crystal; space group; case; lab value; method; remark; result
fergusonite yttrium tantalate; C2/c; -; band gap 5.0 eV (transmittance); HSE; -; "calculated widest DOS gap near the Fermi level EF 5.742 eV; calculated energy gap between occupied and unoccupied states 5.742 eV"
intermetallic Ag3Cu2; P4/nmm; (101)-oriented surface, 5.6 Å slab; -; HSE12; -; calculated bandgap energy 0.0 eV
titanium tantalum aluminum nitride TiTaAlN; P-6m2; (11-20)-oriented surface, 7.5 Å slab; -; GAM; -; density of electronic states g(E) within roughly 0.2 eV on either side of the Fermi level 0.704 states/eV per atom
yttrium zinc germanide Y2Zn6Ge3; P-62m; (10-10)-oriented surface, 6.5 Å slab; -; r²SCAN; -; density of electronic states g(E) within roughly 0.2 eV on either side of the Fermi level 0.405 states/eV per atom
potassium tantalum niobium oxide K3TaNb2O9; Pm; S substitutional on O (site 3 of 9), 1 out of 18; -; HSE; -; "a 3.880 Å; lattice parameter b 3.887 Å; c 15.68 Å; avg. dopant–NN distance (2 neighbors) 2.465 Å; per-atom volume change ΔV/V0 22.59 %"
Ti2Au2C; R-3m; (10-11) surface, 5.2 Å film; -; r²SCAN; -; "average nearest-neighbor distance 2.327 Å; film thickness t from the outermost nuclear positions 3.750 Å; minimum interatomic distance 2.031 Å"
ScCrO4; Cmcm; Mn substituting for Cr, 1 in 6; -; GGA-PBEsol; -; energy of substitution 1.3 eV
intermetallic Sr5CaZn4; P4/mmm; -; -; r²SCAN; -; volume 33 Å³ per atom
La8GeTe4S3; R-3m; neutral native Te interstitial, 32-atom host supercell, chemical potentials taken from the elemental phases; -; r²SCAN; -; E_form 1.1 eV
V3WCr; C2/m; (110) surface, 8.7 Å film; -; r²SCAN; -; "average nearest-neighbor distance 2.439 Å; film thickness t from the outermost nuclear positions 7.840 Å; minimum interatomic distance 2.355 Å"
V4Rh4Co; I4/mmm; (001) surface, 5.5 Å film; -; r²SCAN; doubtful; "density of electronic states g(E) within roughly 0.2 eV on either side of the Fermi level 1.017 states/eV per atom; degree of spin polarisation around EF 38.58 %; maximum spin magnetic moment on a single atom 2.014 μ_B"
YCoGe; P4/nmm; neutral Y vacancy, 24-atom cell; -; r²SCAN; -; density of electronic states g(E) within roughly 0.4 eV on either side of the Fermi level 0.731 states/eV per atom
GaAl4P4As; R3m; -; -; GGA-PBEsol; -; "calculated widest DOS gap near the Fermi level EF 1.268 eV; calculated energy gap between occupied and unoccupied states 1.268 eV"
intermetallic AuAg; P-3m1; -; -; vdW-DF-C09; doubtful; density of electronic states g(E) within roughly 0.4 eV on either side of the Fermi level 0.334 states/eV per atom
HfTiS2Se2; Pm; sheet, 3 layers; -; rMS-RPBEl; -; EA 5.4 eV
intermetallic WPd9Zn2; P4/mmm; Ni substitutional on Pd (site 2 of 4), 1 out of 36; -; GGA-PBEsol; doubtful; total spin moment ms of the cell 1.057 μ_B